Simulation summary

We ran HSE06 hybrid DFT on barium lanthanum indate (Pca2₁) and found that its theoretical band gap is 4.20 eV. When Fe₃MnSi₄ (R3) is calculated with r2SCAN meta-GGA, the theoretical band gap is 0.00 eV. We ran DD-r2SCANH with spin-orbit coupling on spinel Al₅CuS₈ and found that its theoretical band gap is 2.83 eV. When rhombohedral germanium(II) selenide is calculated with HSE06 hybrid DFT, the theoretical band gap is 0.62 eV. Measurements on GeSe (Pnma) find a band gap of 1.2 eV (optical). We ran r2SCAN meta-GGA on Mn2FeGe3 (Cmmm) and found that its theoretical band gap is 0.00 eV. When Ca₃AsP₂ (P6̄2m) is calculated with HSE06 hybrid DFT, the theoretical band gap is 0.90 eV. When CdMgGe₂As₄ (I4̄) is calculated with r2SCAN meta-GGA, the theoretical band gap is 0.73 eV. We ran an optimally tuned hybrid with spin-orbit coupling on SnK₂Te₂ (Cmc2₁) and found that its theoretical band gap is 2.06 eV. When Li4Ni3Mn5O16 (P2/m) is calculated with HSE06 hybrid DFT, the theoretical band gap is 1.53 eV. When RbInMo2O8 (P-3m1) is calculated with DD-r2SCANH with spin-orbit coupling, the theoretical band gap is 7.67 eV. We ran HSE06 hybrid DFT on kesterite ZnAg₂SiSe₄ and found that its theoretical band gap is 1.98 eV. We ran PBE0 on BeMgTe₂ (I4̄2d) and found that its theoretical band gap is 3.51 eV. We ran r2SCAN meta-GGA on AlZn₃Nb₂ (R3̄m) and found that its theoretical band gap is 0.00 eV. When NiTmGe (Pnma) is calculated with r2SCAN meta-GGA (remark: 4f levels left out), the theoretical band gap is 0.00 eV. We ran HSE06 hybrid DFT on Ti₂ZrCaO₇ (P1̄) and found that its theoretical band gap is 4.66 eV. We ran HSE06 hybrid DFT on CuCd2InS4 (I-42m) and found that its theoretical band gap is 1.51 eV. When Zn₂CuF₅ (Cmcm) is calculated with r2SCAN meta-GGA, the theoretical band gap is 0.22 eV. We ran r2SCAN+rVV10 on chalcopyrite CGSe and found that its theoretical band gap is 0.57 eV. In experiments on it, the band gap is 1.6 eV. When Ca₄GeN₄ (C2/c) is calculated with DD-r2SCANH with spin-orbit coupling, the theoretical band gap is 3.61 eV. When SnTi₃O₈ (Immm) is calculated with DD-r2SCANH with spin-orbit coupling, the theoretical band gap is 3.74 eV. We ran HSE06 hybrid DFT on Ag2Ga2SeS3 (C2) and found that its theoretical band gap is 2.07 eV. When ordered CdSe₀.₇₅S₀.₂₅ (Pmm2) is calculated with DD-r2SCANH with spin-orbit coupling, the theoretical band gap is 1.90 eV. We ran r2SCAN meta-GGA on In₄Ag₂Sc (P4/mmm) and found that its theoretical band gap is 0.00 eV. We ran HSE06 hybrid DFT on beta-NaFeO2-type lithium indium disulfide and found that its theoretical band gap is 3.36 eV. Experimentally, it has a band gap of 3.57 eV (298 K).